{"formula": "iron hafnium sulfide Fe₅HfS₈", "sg": "R3̄m", "xc": "DFT-r2SCAN", "cell volume per atom [A^3/atom]": 18.3}
{"formula": "Mn(NH3)S", "sg": "P21/m", "case": "transition: Néel", "xc": "r2SCAN+rVV10 fit to orders", "paramagnetic Curie temperature θ_p by total-energy mapping of magnetic orders [K]": -1391, "magnon bandwidth from energy mapping [meV]": 61, "spin-wave speed c from a spin model fitted to the energies of magnetic orderings [km s⁻¹]": 6.9}
{"formula": "nickel chromium oxide NiCrO₃", "sg": "R3c", "xc": "r2SCAN+rVV10", "formation energy per atom [eV/atom]": -1.81}
{"formula": "CaAgPb intermetallic", "sg": "Pnma", "xc": "DFT-r2SCAN", "calculated density [g/cc]": 7.60, "E_hull (compound itself excluded from the hull) [meV atom⁻¹]": 21, "crystal binding energy relative to isolated atoms [eV/atom]": 3.04, "density of states at the Fermi energy [per eV per atom]": 0.38}
{"formula": "yttrium copper cobalt oxide Y₂CuCoO₆", "sg": "P2₁/c", "xc": "r2SCAN+U", "cell volume per atom [A^3/atom]": 10.8}
{"formula": "ZrPtSn intermetallic", "sg": "P6̄2c", "xc": "DFT-r2SCAN", "cell volume per atom [A^3/atom]": 19.6}
{"formula": "P₂SeS₂", "sg": "Cm", "xc": "DFT-HSE06", "calculated energy gap [eV]": 2.37}
{"formula": "monoclinic As₂Se₃", "lab value": "As2Se3 (phase not stated): cohesive energy 2.93 eV per atom (heats of formation)", "xc": "diffusion Monte Carlo on cohesion (with LDA's fixed nodes)", "cohesive energy E_coh from diffusion quantum Monte Carlo [eV/atom]": 2.76}
{"formula": "V2CrB2P2", "sg": "P63/mmc", "xc": "DFT-r2SCAN", "elastic shear modulus [GPa]": 179, "Young modulus [GPa]": 428}
{"formula": "Fe₃O₂F₄", "sg": "Amm2", "xc": "r2SCAN+U", "calculated smallest direct band-gap energy E_g,dir [eV]": 0.84}
{"formula": "CeCoZn", "sg": "P-62m", "xc": "DFT-PBE", "calculated density [g/cc]": 8.18, "crystal binding energy relative to isolated atoms [eV/atom]": 3.77, "density of states at the Fermi energy [per eV per atom]": 1.52}
{"formula": "silver manganese oxide Ag₄Mn₃O₈", "sg": "P4₃32", "xc": "r2SCAN+U", "calculated density [g/cc]": 6.53, "E_hull (compound itself excluded from the hull) [meV atom⁻¹]": 50}
{"formula": "magnesium hafnium tantalum sulfide Mg₃Hf₂Ta₂S₈", "sg": "Cm", "xc": "DFT-PBEsol", "net spin moment [μ_B/atom]": 0.00}
{"formula": "rubidium aluminum oxide RbAlO₂", "sg": "Pna2₁", "xc": "DFT-PBE", "net spin moment [μ_B/atom]": 0.00}
{"formula": "Rb2Ni2F9", "sg": "Pm-3m", "xc": "r2SCAN+U", "formation energy per atom [eV/atom]": -2.13}
{"formula": "Bi2CoFeO6", "sg": "P4mm", "xc": "r2SCANh", "calculated smallest direct band-gap energy E_g,dir [eV]": 2.76, "calculated density [g/cc]": 7.99}
{"formula": "C15 HfCo2", "sg": "Fd-3m", "xc": "DFT-r2SCAN", "net spin moment [μ_B/atom]": 0.68}
{"formula": "trigonal Se", "lab value": "volume 27.10 Å³/atom (diffraction)", "xc": "r2SCAN+D3", "cell volume per atom [A^3/atom]": 27.1}
{"formula": "Li₂GeWO₆", "sg": "R3", "xc": "DFT-r2SCAN", "calculated density [g/cc]": 5.93, "crystal binding energy relative to isolated atoms [eV/atom]": 5.37}
{"formula": "LiGaSe2", "sg": "I-42d", "xc": "a fit to the RPA's screening (on r2SCAN's bands)", "inverse range of the dielectric screening [Å⁻¹]": 1.16}
{"formula": "cerium nickel silicide CeNiSi₂", "sg": "Cmcm", "xc": "DFT-r2SCAN", "formation energy per atom [eV/atom]": -0.84}
{"formula": "pirquitasite (SnZnAg₂S₄)", "sg": "I4̄", "lab value": "density 4.822 g/cm³ (pirquitasite, calculated from X-ray cell, X-ray diffraction)", "xc": "DFT-r2SCAN", "calculated density [g/cc]": 4.77, "E_hull (compound itself excluded from the hull) [meV atom⁻¹]": -12, "crystal binding energy relative to isolated atoms [eV/atom]": 3.28}
{"formula": "BaGe₂As₂", "sg": "P4₂mc", "xc": "DFT-HSE06", "calculated energy gap [eV]": 0.71}
{"formula": "K3Ba2MgSb3", "sg": "Amm2", "xc": "DFT-HSE06", "cell volume per atom [A^3/atom]": 37.7}